DFT results

Compound  Symmetry  Case  Method  Remark  Highest optical phonon frequency at Γ [cm^-1]  lab value
monoclinic HgScOSe  C2/m  -  MACE-MPA-0 (machine-learned potential)  doubtful: it relaxed to a cell whose proportions differ from the given one's by over 8%; without LO-TO splitting  557  -
tetragonal ScCu2Ga  P4/mmm  -  GGA-PBEsol  without LO-TO splitting  244  -
Hg2AgAlS4  I-42m  -  PET-OMAD-S (machine-learned potential)  without LO-TO splitting  415  -
orthorhombic Ag4Zn2InGa  Cmmm  uniaxially strained by -0.75% along [001]  HSE06  without LO-TO splitting  163  -
alpha-quartz SiO2  P3221  +6.75% shear strain between [1-100] and [0001]  non-SCC DFTB (tight binding)  without LO-TO splitting  1227  unstrained SiO2 (P3221): highest zone-centre phonon = 1157 cm⁻¹ (1.5 K, infrared reflectivity fit)
tetragonal In2GaPSb2  P-4m2  -  GGA-PBEsol  without LO-TO splitting  294  -
tetragonal CdNbIr2  P4/mmm  -  HSE06  without LO-TO splitting  227  -
B2 PdAl  Pm-3m  -  HSEsol  without LO-TO splitting  238  -